DFT results

tetragonal STa2 [P4/nmm] / r²SCAN+D3(BJ) / a 3.307 Å / lattice constant c 9.184 Å / volumetric mass density 13.03 g/cm3 / average nearest-neighbor distance 2.578 Å / mean bond length at the S site for 5-fold coordination 2.558 Å
rhombohedral ordered In0.5Ga1.5NAs [R3m], substitutional O on the N site (next to 4 Ga), 25% O / DFT (r2SCAN) / a 3.704 Å / lattice constant c 36.87 Å / average distance from the dopant site to its 4 nearest neighbors 2.127 Å / atomic volume change ΔΩ/Ω_0 2.273 %
palmierite-type O8Sr3V2, substitutional Ti on the Sr site (10-fold site), 1 in 6 / hybrid DFT (HSE06) / a 5.622 Å / lattice constant c 19.48 Å / average distance from the dopant site to its 10 nearest neighbors 2.662 Å / atomic volume change ΔΩ/Ω_0 -3.155 %
trigonal ordered Ga0.75Al0.25Se0.625S0.375 [P3m1] / r²SCAN+D3(BJ) / a 3.685 Å / lattice constant c 31.89 Å
tetragonal Cu8Rh [I4/mmm], substitutional Ag on the Cu site (next to 10 Cu and 2 Rh), 1 in 24 / DFT (r2SCAN) / a 7.658 Å / lattice constant c 3.675 Å / average distance from the dopant site to its 12 nearest neighbors 2.614 Å / atomic volume change ΔΩ/Ω_0 1.907 %
cubic CuGaNiRh [F-43m] / DFT (r2SCAN) / a 5.812 Å / volumetric mass density 9.976 g/cm3 / average nearest-neighbor distance 2.517 Å / minimum distance between any two atoms 2.517 Å
Pb3Sn3SeTe5 [P2/m] / DFT (r2SCAN) / a 7.844 Å / b 4.518 Å / lattice constant c 11.09 Å / volumetric mass density 7.159 g/cm3 / average nearest-neighbor distance 3.168 Å / β angle of the conventional unit cell 90.22 °
monoclinic Ag2CsHfRbSe4 [P2] / DFT (r2SCAN) / a 6.308 Å / b 6.281 Å / lattice constant c 7.717 Å
6H-I2Pb [P3m1] / r²SCAN+D3(BJ) / a 4.581 Å / lattice constant c 21.28 Å / volumetric mass density 5.936 g/cm3 / average nearest-neighbor distance 3.242 Å / mean interlayer distance 7.094 Å; vs experimental value: a = 4.557 Å (10-layer polytype, X-ray diffraction); I2Pb (P-3m1): density = 6.16 g/cm³ (specific gravity)
C14 TiCr2 [P63/mmc], Pt substituting for Cr (6-fold site), 1 in 24 / DFT (r2SCAN) / a 4.814 Å / lattice constant c 7.991 Å / average distance from the dopant site to its 6 nearest neighbors 2.514 Å / atomic volume change ΔΩ/Ω_0 0.927 %
rhombohedral CaNbO3 [R3c], substitutional Ag on the Ca site, 1 in 6 / DFT (r2SCAN) / a 5.593 Å / average distance from the dopant site to its 6 nearest neighbors 2.670 Å / atomic volume change ΔΩ/Ω_0 -0.654 %
Hg3S2Se [Cm], In substituting for Hg (next to 3 S and 1 Se), 1 in 18 / DFT (r2SCAN) / a 7.405 Å / b 12.84 Å / lattice constant c 6.915 Å / average distance from the dopant site to its 4 nearest neighbors 2.535 Å / atomic volume change ΔΩ/Ω_0 0.717 %
rhombohedral La8P3SbTe4 [R-3m] / DFT (r2SCAN) / a 8.893 Å / lattice constant c 22.39 Å
orthorhombic Mo5Nb7 [Cmmm] / DFT (r2SCAN) / a 6.483 Å / b 19.43 Å / lattice constant c 3.221 Å
LaCuO3 [R-3c], Cl substituting for Cu, 1 in 8 / DFT (r2SCAN) / a 5.527 Å / lattice constant c 13.21 Å / average distance from the dopant site to its 6 nearest neighbors 1.725 Å / atomic volume change ΔΩ/Ω_0 1.537 %
TaS2 [R-3m], Sc substituting for Ta, 1 in 8 / rVV10 / a 3.449 Å / lattice constant c 35.81 Å / average distance from the dopant site to its 6 nearest neighbors 2.537 Å / atomic volume change ΔΩ/Ω_0 1.528 %
KIO3 [R3c], Ca substituting for K, 1 in 8 / DFT (PBEsol) / a 6.106 Å / lattice constant c 15.65 Å / average distance from the dopant site to its 6 nearest neighbors 2.427 Å / atomic volume change ΔΩ/Ω_0 -1.885 %
orthorhombic Fe3O4 [Amm2], substitutional Ni on the Fe site (site 1 of 2), 1 in 18 / DFT (r2SCAN) / a 9.852 Å / b 2.794 Å / lattice constant c 9.799 Å / atomic volume change ΔΩ/Ω_0 0.273 %
triclinic Ge3Se2Sn3Te4 [P1], substitutional Sb on the Ge site (site 3 of 3), 1 in 6 / rVV10 / a 4.341 Å / b 7.559 Å / lattice constant c 12.00 Å / average distance from the dopant site to its 6 nearest neighbors 3.150 Å / atomic volume change ΔΩ/Ω_0 1.402 %
hexagonal CrN6NbW4 [P-6m2] / DFT (PBEsol) (remark: not the ground state) / a 2.846 Å / lattice constant c 16.85 Å
hexagonal ordered Hf0.5Zr0.5As0.5P0.5 [P63mc], substitutional Ti on the Zr site, 1 in 8 / DFT (r2SCAN) / a 3.726 Å / lattice constant c 12.59 Å / average distance from the dopant site to its 6 nearest neighbors 2.626 Å / atomic volume change ΔΩ/Ω_0 -0.923 %
Mg2SnSiP4 [I-4] / hybrid DFT (HSE06) / a 5.796 Å / lattice constant c 10.87 Å / volumetric mass density 2.905 g/cm3 / average nearest-neighbor distance 2.359 Å / minimum distance between any two atoms 2.254 Å
rock salt ScSe, substitutional Na on the Sc site, 1 in 16 / DFT (r2SCAN) / a 5.477 Å / average distance from the dopant site to its 6 nearest neighbors 2.777 Å / atomic volume change ΔΩ/Ω_0 0.886 %
monoclinic CuMnNaSe2 [Cm], substitutional As on the Se site (next to 1 Cu and 3 Mn), 1 in 12 / DFT (r2SCAN) / a 7.073 Å / b 4.070 Å / lattice constant c 7.198 Å / average distance from the dopant site to its 4 nearest neighbors 2.482 Å / atomic volume change ΔΩ/Ω_0 -0.216 %